Computed values

At the r2SCAN+rVV10 level, wz-Al0.83Sc0.17N with a cation-site Y concentration of 12.5% (stress-free, one quasi-random Al34Sc8Y6N48 cell) (remark: not checked against measurements) shows a unit-cell parameter a of 3.279 Å and a c-axis lattice parameter of 5.045 Å.

At the LDA level, anatase TiO2 with 1 Mg for Ti and 1 O vacancy in 8 formula units (lowest arrangement found, stress-free, space group Cm, the ideal anatase cell's axes a ≤ b) (remark: not checked against measurements; the anatase cell is probably only metastable) shows a cell parameter a of 3.694 Å, a b of 3.830 Å, a c-axis lattice constant of 9.762 Å, a V_f.u. of 34.50 Å³ and a largest departure of a unit-cell angle from 90° of 2.4 degrees.

At the PBEsol level, 12.5% Si-substituted polar orthorhombic ZrO2 (Pca21) with layer-by-layer dopant filling of adjacent cation planes normal to a (stress-free, Zr28Si4O64 cell) (remark: not checked against measurements) shows a unit-cell parameter a of 5.193 Å, a lattice parameter b of 5.009 Å and a c-axis lattice parameter of 5.049 Å.

In the lab, BaAl2Ge2 (I4/mmm) shows a = 4.185, c = 13.453 Å (diffraction). At the r2SCAN level, BaAl2Ge2 (I4/mmm, tetragonal) shows an a-axis lattice constant of 4.152 Å and a c-axis lattice parameter of 13.798 Å.

According to r2SCAN, rocksalt-structured GaN with substitutional Hf (18.8% of cation sites) and charge-compensating cation vacancies (6.25% of cation sites) (stress-free, one quasi-random Ga36Hf9N48 cell) (remark: not checked against measurements) has a unit-cell parameter a of 4.322 Å.

At the PBEsol level, wurtzite Al0.67Sc0.33N with As on 4.17% of the anion sites (stress-free, one quasi-random Al32Sc16N46As2 cell) (remark: not checked against measurements) shows a unit-cell parameter a of 3.291 Å and a c-axis lattice parameter of 5.070 Å.

At the LDA level, Sn-substituted perovskite BaTiO3 (1 Sn on Ti sites per 8 formula units) (stress-free, space group R3m, pseudocubic axes a ≤ b ≤ c) (remark: not checked against measurements) shows a cell parameter a of 3.967 Å, a b of 3.967 Å, a c-axis lattice constant of 3.967 Å, a V_f.u. of 62.41 Å³, a mean interoctahedral B–X–B bond angle of 174.7 degrees and a largest departure of a unit-cell angle from 90° of 0.1 degrees.

According to LDA, zinc blende GaN with Ca on 16.7% of the cation sites and Hf on 16.7% of the cation sites (stress-free, one quasi-random Ga32Ca8Hf8N48 cell) (remark: not checked against measurements) has a unit-cell parameter a of 4.641 Å.

According to HSE06, wurtzite-structure GaN with 6.25% cation-site occupancy by silicon and 2.08% charge-compensating metal-site vacancies (stress-free, one quasi-random Ga44Si3N48 cell) (remark: not checked against measurements) has a unit-cell parameter a of 3.169 Å and a c-axis lattice parameter of 5.157 Å.

According to r2SCAN, wz-Al0.67Sc0.33N with a cation-site Ga concentration of 16.7% ((0001) film at 0% biaxial strain, one quasi-random Al24Sc16Ga8N48 cell) (remark: not checked against measurements) has a unit-cell parameter a of 3.273 Å and a c-axis lattice parameter of 5.066 Å.

According to r2SCAN, wurtzite GaN with Zn on 8.33% of the cation sites and Nb on 4.17% of the cation sites (stress-free, one quasi-random Ga42Zn4Nb2N48 cell) (remark: not checked against measurements) has a unit-cell parameter a of 3.202 Å and a c-axis lattice parameter of 5.202 Å.

According to HSE06, Na-In co-doped wurtzite ZnO with 8.33% Na and 8.33% In on the cation sites (stress-free, one quasi-random Zn40Na4In4O48 cell) (remark: not checked against measurements) has a unit-cell parameter a of 3.310 Å and a c-axis lattice parameter of 5.255 Å.

At the PBEsol level, zincblende Al0.83Sc0.17N with 2.08% La cation substitution (stress-free, one quasi-random Al39Sc8LaN48 cell) (remark: not checked against measurements) shows a unit-cell parameter a of 4.478 Å.

According to PBEsol, Mg-Zr co-doped wurtzite AlN with 12.5% Mg and 12.5% Zr on the cation sites (stress-free, one quasi-random Al36Mg6Zr6N48 cell) (remark: not checked against measurements) has a unit-cell parameter a of 3.223 Å and a c-axis lattice parameter of 4.999 Å.

As measured, CuPtAsS2 (Cmc21) has a = 3.756, b = 15.876, c = 5.852 Å (diffraction, on the paper's own axes). At the r2SCAN level, CuPtAsS2 (Cmc21) (axes a < c < b) shows an a-axis lattice constant of 3.767 Å, a b of 15.825 Å and a c-axis lattice parameter of 5.871 Å.

At the PBEsol level, zincblende GaN with 16.7% La cation substitution (stress-free, one quasi-random Ga40La8N48 cell) (remark: not checked against measurements) shows a unit-cell parameter a of 4.662 Å.

According to PBEsol, the perovskite modification of CaSnO3 (stress-free, space group Pnma, pseudocubic axes a ≤ b ≤ c) has a cell parameter a of 3.944 Å, a b of 3.957 Å, a c-axis lattice constant of 3.957 Å and a V_f.u. of 61.72 Å³.

At the r2SCAN+rVV10 level, layered hexagonal (held flat) AlN with Be on 2.08% of the cation sites and O on 2.08% of the anion sites (stress-free, one quasi-random Al47BeN47O cell) (remark: not checked against measurements) shows a unit-cell parameter a of 3.286 Å and a c-axis lattice parameter of 4.128 Å.

At the PBEsol level, polar orthorhombic (Pca21) HfO2 with La on 6.25% of the cation sites and compensating vacancies on 1.56% of the O sites ((111) film at -2% biaxial strain, one quasi-random Hf30La2O63 cell) (remark: not checked against measurements) shows a unit-cell parameter a of 5.212 Å, a lattice parameter b of 5.010 Å and a c-axis lattice parameter of 5.068 Å.

According to r2SCAN, a random zinc-blende CdTe0.5Se0.5 alloy has an a-axis lattice parameter of 6.343 Å, a Cd-Se bond length (average) of 2.676 Å and a Cd-Te bond length (average) of 2.823 Å.

Experiment gives BaRh2B2 (I4/mmm) a = 3.915, c = 11.25 Å (diffraction). At the r2SCAN level, BaRh2B2 (I4/mmm, tetragonal) shows an a-axis lattice constant of 3.909 Å and a c-axis lattice parameter of 11.443 Å.

According to LDA, Ca/Si co-doped rocksalt GaN with 8.33% Ca and 8.33% Si on the cation sites (stress-free, one quasi-random Ga40Ca4Si4N48 cell) (remark: not checked against measurements) has a unit-cell parameter a of 4.228 Å.

At the r2SCAN level, the polar Pca2₁ phase of ZrO2 with 9.38 cat.% Ti (stress-free, one quasi-random Zr29Ti3O64 cell) (remark: not checked against measurements) shows a unit-cell parameter a of 5.302 Å, a lattice parameter b of 5.042 Å and a c-axis lattice parameter of 5.081 Å.

Measurements on Re (P63/mmc) find a = 2.761, c = 4.458 Å (hcp, 293 K). According to PBEsol, hcp rhenium (remark: the lattice has imaginary phonons at 295 K in one or more functionals) has an a-axis lattice constant of 2.751 Å and a c-axis lattice parameter of 4.442 Å.

At the PBEsol level, zinc-blende-type GaN alloyed with Zn and Nb at cation fractions of 4.17% and 2.08%, respectively (stress-free, one quasi-random Ga45Zn2NbN48 cell) (remark: not checked against measurements) shows a unit-cell parameter a of 4.510 Å.

At the PBEsol level, AlN, layered hexagonal, buckling suppressed by constraint, B dopant on 16.7% of cation sites (clamped to the wurtzite phase's (0001) plane at 0% biaxial strain, one quasi-random Al40B8N48 cell) (remark: not checked against measurements) shows a unit-cell parameter a of 3.025 Å and a c-axis lattice parameter of 4.759 Å.

According to r2SCAN, wurtzite-structure Zn0.67Mg0.33O with 4.17% cation-site occupancy by yttrium and 2.08% charge-compensating metal-site vacancies (stress-free, one quasi-random Zn29Mg16Y2O48 cell) (remark: not checked against measurements) has a unit-cell parameter a of 3.292 Å and a c-axis lattice parameter of 5.103 Å.

According to r2SCAN, polar orthorhombic (Pca21) HfO2 with Sc on 6.25% of the cation sites and compensating vacancies on 1.56% of the O sites ((001) film at -2% biaxial strain, one quasi-random Hf30Sc2O63 cell) (remark: not checked against measurements) has a unit-cell parameter a of 5.135 Å, a lattice parameter b of 4.929 Å and a c-axis lattice parameter of 5.136 Å.

At the r2SCAN+rVV10 level, AlN, layered hexagonal, buckling suppressed by constraint, Sc dopant on 12.5% of cation sites (stress-free, one quasi-random Al42Sc6N48 cell) shows a unit-cell parameter a of 3.344 Å and a c-axis lattice parameter of 4.184 Å.

According to r2SCAN, wz-AlN with a cation-site In concentration of 8.33% ((0001) film at +2% biaxial strain, one quasi-random Al44In4N48 cell) (remark: not checked against measurements) has a unit-cell parameter a of 3.205 Å and a c-axis lattice parameter of 4.984 Å.

At the LDA level, wurtzite AlN with Zn on 25% of the cation sites and Si on 25% of the cation sites (stress-free, one quasi-random Al24Zn12Si12N48 cell) (remark: not checked against measurements) shows a unit-cell parameter a of 3.074 Å and a c-axis lattice parameter of 4.975 Å.

At the r2SCAN+rVV10 level, zinc and hafnium co-doped AlN, hexagonal BN-like polymorph with planarity enforced, 8.33% and 8.33% of cation sites respectively (stress-free, one quasi-random Al40Zn4Hf4N48 cell) (remark: not checked against measurements) shows a unit-cell parameter a of 3.335 Å and a c-axis lattice parameter of 4.254 Å.